Computed values

Formula, Symmetry, Case, Functional, Remark, Computed smallest direct gap [eV], measured
Al3As2Sb, "P3m1, No. 156", -, HSE06 hybrid DFT, -, 1.421, -
ZnSiS3, Cc, +1.5% uniaxial strain along [001], PBE0@PBE, -, 4.394, -
cubic AlP, -, "+3% strain along the [001] axis, no transverse cell relaxation", PBEsol+D3, -, 2.873, unstrained AlP (F-43m): smallest direct gap 3.62 eV
Al2O3, "R-3, No. 148", -, HSE06@PBE, -, 7.762, "Al2O3 (α, R-3c): band gap 8.8 eV (direct)"
ordered AlAs0.5Sb0.5, "P-4m2, No. 115", -1% strain applied along the [100] axis, HSE06 hybrid DFT, -, 1.355, -
ordered AlP0.5As0.5, "R3m, No. 160", -, r2SCAN+D4, -, 2.631, -
ordered Ga0.5In1.5O3, "R3, No. 146", -, DFT (PBEsol), -, 1.419, -
BiSb3SeTe5, "R3m, No. 160", -, PBE+D3(BJ), doubtful: the gap is so narrow that the bands may be crossed or inverted, 0.121, -
ZrSnSe4, "P-3m1, No. 164", +1% (0001) biaxial strain, PBE0, -, 2.431, -
ordered W0.5Mo0.5O3, "P4mm, No. 99", "+2% biaxial strain in (001), no Poisson relaxation", HSE06@PBE, -, 1.771, -
rock-salt BaO, "Fm-3m, No. 225", 2 GPa, PBE0@PBE, -, 4.220, "BaO (NaCl type, Fm-3m) at ambient pressure: smallest direct gap 3.98 eV (single crystal, 2 K, direct gap at X point)"
zinc-blende AlAs, F-43m, -, GW (G₀W₀@PBE), -, 2.707, "smallest direct gap 2.95 eV (zincblende, 300 K)"
wurtzite AlSb, P63mc, +2.25% shear strain between [11-20] and [0001], DFT (PBEsol), -, 0.941, unstrained AlSb (F-43m): smallest direct gap 2.15 eV
bromargyrite (AgBr), -, 1 GPa, rSCAN, -, 3.096, "AgBr (phase not stated) at ambient pressure: smallest direct gap 4.44 eV (4.2 K, exciton peak plus binding energy, optical absorption)"
ordered Al0.75Ga0.25N, "Pm-3m, No. 221", 6 GPa, HSE06@PBE, -, 3.458, "Al0.75Ga0.25N (alloy, wurtzite, P63mc): band gap 5.25 eV (film, 300 K, deep-UV photoluminescence)"
ordered Mg0.2Cd0.4Zn0.4S, "R3m, No. 160", -, HSE06+D3(BJ)-ATM, -, 2.602, -
rutile GeO2, P42/mnm, -, RPBE, -, 1.239, band gap 4.68 eV (rutile)
Cd2SO, "P4/mmm, No. 123", -, DFT (PBE), doubtful: the gap is so narrow that the bands may be crossed or inverted, 1.169, -
GaPO4, "I-4, No. 82", -, WC, -, 4.789, GaPO4 (P3121): band gap 7.1 eV
AlTaO4, "C2/c, No. 15", "+2.25% biaxial strain in (001), no Poisson relaxation", HSE06@PBE, -, 5.276, -
cubic perovskite CsCaF3, -, +2% (001) biaxial strain, PBE0@PBE, -, 10.01, -
w-BN, "P6_3mc, No. 186", -1.5% strain applied along the [11-20] axis, HSE06@PBE, -, 9.961, "BN (hexagonal (layered), P63/mmc): smallest direct gap 6.42 eV (film, 300 K, photocurrent excitation spectroscopy)"
Cs3PdF5, "P4/mbm, No. 127", -, HSE06@PBE, -, 4.485, -
Cu2InGaO4, P-3m1, +1% biaxial strain in the (10-10) plane, PBEsol+U+D3, -, 1.206, -
rhombohedral LaAlO3, R-3c, -, DFT (PBE), -, 4.095, "band gap 5.6 eV (single crystal, optical measurement)"
ordered Sn0.125Si0.875, "Cm, No. 8", -, GFN1-xTB (tight binding), doubtful: the gap is so narrow that the bands may be crossed or inverted, 0.312, -
Ca2AuAs, "Fm-3m, No. 225", -, r2SCAN meta-GGA, -, 0.524, -
ordered Ga0.5Al0.5P0.5Sb0.5, "Pmm2, No. 25", -, HSE06 hybrid DFT, "doubtful: the step to a band edge, which was taken from another method's bands, may not hold here", 1.089, -
AuCu3O2, R-3m, -, HSE06 hybrid DFT, -, 1.672, -
yellow-phase CsSnI3, "Pnma, No. 62", -, DFT (PBEsol), -, 2.003, -
sphalerite (ZnS), -, -, GW (G₀W₀@PBE), -, 3.402, band gap 3.6 eV (sphalerite)
NaLi2Sb, "Fm-3m, No. 225", -, HSEsol, -, 2.382, -